First-principles data

Experimentally, unstrained Si (4-layer polytype, P63/mmc) has a highest zone-centre phonon of 516 cm⁻¹ (powder, Raman at room temperature). Calculations on lonsdaleite Si (+1.5% (0001) biaxial strain) with MACE-MPA-0 (machine-learned potential) (remark: without LO-TO splitting) yield a top optical phonon of 407 cm⁻¹. Calculations on CdSnGe₂O₄ (Cm) with DFT-LDA yield a mean electron mass of 0.39 electron masses. With GFN1-xTB (tight binding), we obtain for Pb₆MgZnSe₈ (P2/m) a volume of 24.8 Å³ per atom. Calculations on ZnMnS₂ (R3m) (in the CdMnS₂ lattice) with DFT (PBEsol) yield a mean distance to the nearest neighbour of 2.432 Å and a mean distance from the Zn site to its 4 nearest neighbours of 2.443 Å. Experiment gives GeSSe (α) a density of 4 g/cm³. With PBE+D3(BJ), we obtain for GeSSe (P3m1) a density of 4.898 g/cm³, a mean distance to the nearest neighbour of 2.480 Å, a lattice constant a of 3.508 Å, a lattice constant c of 5.844 Å and a mean distance from the Ge site to its 6 nearest neighbours of 2.493 Å. With PBEsol+U, we obtain for Ta₃VO₁₀ (Pm) a calculated smallest direct gap of 1.689 eV. With PBE+U, we obtain for Rb₄NiSi₂O₇ (P1̄) a calculated gap between filled and empty bands at the mesh's k-points, which can be wider than the band gap (0 if under 0.1 eV) of 2.78 eV. Experimentally, unstrained NbAs (I41md) has a volume of 17.39 Å³/atom (diffraction). With DFT-LDA, we obtain for NbAs (I4₁md) (-2% (110) biaxial strain) a volume of 16.5 Å³ per atom. With DFT (PBEsol), we obtain for ScCu2InO4 (C2/m) (+3.6% biaxial strain in the (100) plane) a lattice constant a of 11.34 Å, a lattice constant b of 3.374 Å, a lattice constant c of 5.874 Å, a density of 5.265 g/cm³, a mean distance to the nearest neighbour of 1.905 Å and a shortest distance from O to its first shell of neighbours of 1.811 Å. With r²SCAN+D3(BJ), we obtain for TiF2Cl2 (Cmmm) (remark: doubtful) a mean electron mass of 1.49 electron masses. Calculations on KLaTi2O6 (Fm-3m) with DFT (PBEsol) yield a bulk modulus of 193 GPa. Calculations on PtCo2NiB4 (Pm) (on the lattice of FeCo2NiB4) with DFT (PBEsol) yield a density of states within about 0.2 eV of the Fermi level of 0.476 states/eV per atom.